Simulation summary

PBE run on TlCl (space group Cmcm) finished: mean atomic volume = 33.0 A^3/atom; vs measured: TlCl (Pm-3m): volume 29.68 Å³/atom (diffraction)
PBEsol run on Al2CdTe4 (space group I-4), pressure: 4 GPa finished: calculated minimum direct band gap = 1.721 eV
LDA run on BiIn2SbSe3Te3, 2D sheet finished: calculated minimum direct band gap = 0.547 eV
PBE run on Rh4ZnMgO8 (space group F-43m) finished: mean atomic volume = 11.4 A^3/atom
r2SCAN run on NbSiC2 (space group Pm), under biaxial strain of +1.2% in the (001) plane finished: mean atomic volume = 12.2 A^3/atom
r2SCAN run on WTi (space group P2_1/m), under biaxial strain of +0.5% in the (001) plane (remark: without LO-TO splitting) finished: maximum zone-center phonon frequency (no LO-TO splitting) = 267 1/cm
rVV10 run on Mo3CrO12 (space group Pm), under uniaxial strain of -1% in the [010] direction finished: a = 3.999 Å, b-axis lattice constant = 3.612 Å, cell parameter along the c axis = 14.04 Å, density = 4.353 g/cm^3, mean nearest-neighbour distance = 1.744 Å, shortest center-to-vertex distance in the O coordination polyhedron = 1.579 Å
MACE-MPA-0 (machine-learned potential) run on AgZr3 (space group Pm-3m), under biaxial strain of -0.5% in the (001) plane (remark: without LO-TO splitting) finished: maximum zone-center phonon frequency (no LO-TO splitting) = 178 1/cm